| formula | symmetry | case | method | remark | result | lab value |
|---|---|---|---|---|---|---|
| In2AlSbAs2 | P3m1 | (11-20) surface plane, 4.4 Å thick | HSE | - | electron affinity 3.4 eV | - |
| TiO | P-62m | - | LDA | doubtful | DOS near E_F (about ±0.2 eV) 0.136 states/eV per atom | - |
| ordered NiGe0.5Si0.5 | P2_1 | (100) surface plane, 9.3 Å thick | r2SCAN+rVV10 | doubtful: it includes the strain energy of another functional's geometry | surface energy per unit area 1.0 J/m^2 | - |
| ordered W0.5Mo0.5S2 | - | 2D slab | optB88-vdW | doubtful: it includes the strain energy of another functional's geometry | formation energy from the elements -0.8 eV atom⁻¹ | - |
| ordered In0.2Ga0.8N | I-4 | neutral interstitial helium, 30 atoms/cell | GGA-PBEsol | - | calculated widest band gap in the vicinity of the Fermi level 1.254 eV; calculated E_LUMO − E_HOMO 1.254 eV | In0.2Ga0.8N (alloy, P63mc): band gap 2.66 eV (film, 45 nm, band-edge photoluminescence peak) |
| In4YGaAl6N12 | P1 | - | GGA-PBEsol | - | incompressibility 164 GPa | - |
| CoIr2 | C2/c | (001) surface plane, 6.5 Å thick | GGA-PBEsol | doubtful | highest spin moment of any atom 1.475 Bohr magnetons | - |
| ordered AlP0.5As0.5 | R3m | neutral interstitial arsenic, 28 atoms/cell | GGA-PBEsol | doubtful | net μ_spin per cell 0.371 Bohr magnetons; highest spin moment of any atom 0.065 Bohr magnetons | - |
| PdNiGaAs | Pmn21 | (010) surface, 11.3 Å film | r²SCAN | - | surface energy per unit area 1.3 J/m^2 | - |
| Ta2NbC3 | P-3m1 | titanium atom occupying a niobium lattice site, 1 in every 4 substituted | r²SCAN | - | DOS near E_F (about ±0.4 eV) 0.315 states/eV per atom | - |
| NaAu3 | Fm-3m | - | GGA-PBEsol | - | volume 18 Å³ per atom | - |
| ordered In0.5Al0.5Sb0.5As0.5 | P3m1 | cadmium atom occupying an indium lattice site (next to 3 As and 1 Sb), 1 in every 9 substituted | r2SCAN+rVV10 | doubtful: it includes the strain energy of another functional's geometry | ΔE_sub 0.2 eV | - |
| ZrGaH3 | C2/c | N substituting for H (next to 2 Ga, 2 H and 1 Zr), 1 in 18 | PET-MAD-S 1.6 (machine-learned potential) | - | ΔE_sub 0.4 eV | - |
| MgNi2Ga | Fm-3m | - | GGA-PBEsol | - | formation energy from the elements -0.3 eV atom⁻¹ | - |
| ZrSnS4 | P2/m | 2D slab, 2 layers thick | LDA | - | E_vac − E_VBM 6.7 eV | - |
| Na (elemental sodium) | Im-3m | - | PET-OMat-S (machine-learned potential) | - | volume 37 Å³ per atom | volume 39.49 Å³/atom (293 K, diffraction) |